C3H11N11O3 (P-1): calculated and measured properties

Volume
- calculated, r2SCAN+rVV10: 8.94 Å³/atom
- expt.: 9.64 Å³/atom (296 K, diffraction)